Calculated properties

Ru5IrNi3 (P31m, #157) / PET-OMat-S (machine-learned potential) / frequency of the lowest Γ-point optical mode (negative values denote imaginary frequencies): 107.5 cm⁻¹
In3Al2P4Sb (R3m, #160), +4.5% biaxial strain in the (0001) plane, other dimensions held / DFT (PBEsol) / frequency of the lowest Γ-point optical mode (negative values denote imaginary frequencies): 32.63 cm⁻¹
SrAlSn (P-6m2) / DFT (PBEsol) / frequency of the lowest Γ-point optical mode (negative values denote imaginary frequencies): -29.75 cm⁻¹
BaSr2ZnSi2O8 (P-3m1, #164) / DFT (PBEsol) / frequency of the lowest Γ-point optical mode (negative values denote imaginary frequencies): -38.68 cm⁻¹ / one-third of the trace of the high-frequency dielectric tensor: 3.564 / directionally averaged long-wavelength refractive index: 1.888 / double refraction (n_e − n_o): 0.050
inverse Heusler Co2NiGa / HSEsol / frequency of the lowest Γ-point optical mode (negative values denote imaginary frequencies): 131.9 cm⁻¹
monoclinic zirconium molybdate (C2/c, #15), -2.25% uniaxial strain along [001], other dimensions held / r2SCAN meta-GGA / frequency of the lowest Γ-point optical mode (negative values denote imaginary frequencies): 66.24 cm⁻¹ / one-third of the trace of the high-frequency dielectric tensor: 4.599 / directionally averaged long-wavelength refractive index: 2.145
Cs2CaZn2Se3S (Cm), on the lattice of Cs2SrZn2Se3S / r2SCAN meta-GGA / frequency of the lowest Γ-point optical mode (negative values denote imaginary frequencies): 41.96 cm⁻¹
Ru5Ga (Cmmm, #65) / MACE-MPA-0 (machine-learned potential) / frequency of the lowest Γ-point optical mode (negative values denote imaginary frequencies): 66.54 cm⁻¹
Hg4SSeTe2 (P3m1) / r2SCAN meta-GGA / frequency of the lowest Γ-point optical mode (negative values denote imaginary frequencies): 14.87 cm⁻¹
Sc2In2AlN5 (R3m, #160) / r2SCAN meta-GGA / frequency of the lowest Γ-point optical mode (negative values denote imaginary frequencies): 85.96 cm⁻¹
LiSbO2 (C2/c, #15) / r2SCAN meta-GGA / frequency of the lowest Γ-point optical mode (negative values denote imaginary frequencies): 112.8 cm⁻¹ / one-third of the trace of the high-frequency dielectric tensor: 3.644 / directionally averaged long-wavelength refractive index: 1.909
Cu3Au-type PtCu3, +3% uniaxial strain along [110] / PET-OMAD-S (machine-learned potential) / frequency of the lowest Γ-point optical mode (negative values denote imaginary frequencies): 124.3 cm⁻¹
Sr2BiH2 (I4/mmm, #139) / HSE06 hybrid DFT / frequency of the lowest Γ-point optical mode (negative values denote imaginary frequencies): 74.58 cm⁻¹
Sc8Zr2ZnHg (I4/mmm), +1% uniaxial strain along [110] / PET-OMAD-S (machine-learned potential) / frequency of the lowest Γ-point optical mode (negative values denote imaginary frequencies): 59.51 cm⁻¹
perovskite strontium ferrate(IV) / HSE06 hybrid DFT / frequency of the lowest Γ-point optical mode (negative values denote imaginary frequencies): 162.2 cm⁻¹
rhombohedral Bi (R-3m) / PET-OMat-S (machine-learned potential) / frequency of the lowest Γ-point optical mode (negative values denote imaginary frequencies): 79.07 cm⁻¹
ZrSe3 (P21/m), +1% uniaxial strain along [010] / r2SCAN+D3(BJ) / frequency of the lowest Γ-point optical mode (negative values denote imaginary frequencies): 47.74 cm⁻¹
Ta2Mo3 (I4/mmm) / DFT (PBEsol) / frequency of the lowest Γ-point optical mode (negative values denote imaginary frequencies): 92.74 cm⁻¹ / ρ_ph(300 K) in the ab plane: 4.843 μΩ-cm / phonon-limited resistivity along the c axis at 300 K: 6.036 μΩ-cm / electron-phonon interaction constant lambda: 0.303 / mean free path of electrons at 300 K: 16.73 nm; vs observed: Mo0.6Ta0.4 (alloy, Im-3m): resistivity 21.2 μΩ cm (273 K, dc four-probe)
antiperovskite Co3InN, on the lattice of Co3PdN / r2SCAN meta-GGA / frequency of the lowest Γ-point optical mode (negative values denote imaginary frequencies): 170.3 cm⁻¹
HfSe2 (hafnium diselenide) (Pbca, #61) / DFT (PBEsol) / frequency of the lowest Γ-point optical mode (negative values denote imaginary frequencies): 44.94 cm⁻¹
HfV2N (P4/nmm, #129), on the lattice of HfTa2N / PET-OMat-S (machine-learned potential) / frequency of the lowest Γ-point optical mode (negative values denote imaginary frequencies): 72.72 cm⁻¹
MgLaSn (I4/mmm, #139) / DFT (PBEsol) / frequency of the lowest Γ-point optical mode (negative values denote imaginary frequencies): 62.16 cm⁻¹ / ρ_ph(300 K) in the ab plane: 55.01 μΩ-cm / phonon-limited resistivity along the c axis at 300 K: 89.03 μΩ-cm / electron-phonon interaction constant lambda: 0.319 / mean free path of electrons at 300 K: 5.089 nm
RbNbO3 (R3m) / DFT (PBEsol) / frequency of the lowest Γ-point optical mode (negative values denote imaginary frequencies): 159.7 cm⁻¹ / one-third of the trace of the high-frequency dielectric tensor: 5.340 / directionally averaged long-wavelength refractive index: 2.311 / double refraction (n_e − n_o): -0.125
RuNi2Cu (P-6m2, #187), +1% biaxial strain in the (11-20) plane, other dimensions held / r2SCAN meta-GGA / frequency of the lowest Γ-point optical mode (negative values denote imaginary frequencies): 90.88 cm⁻¹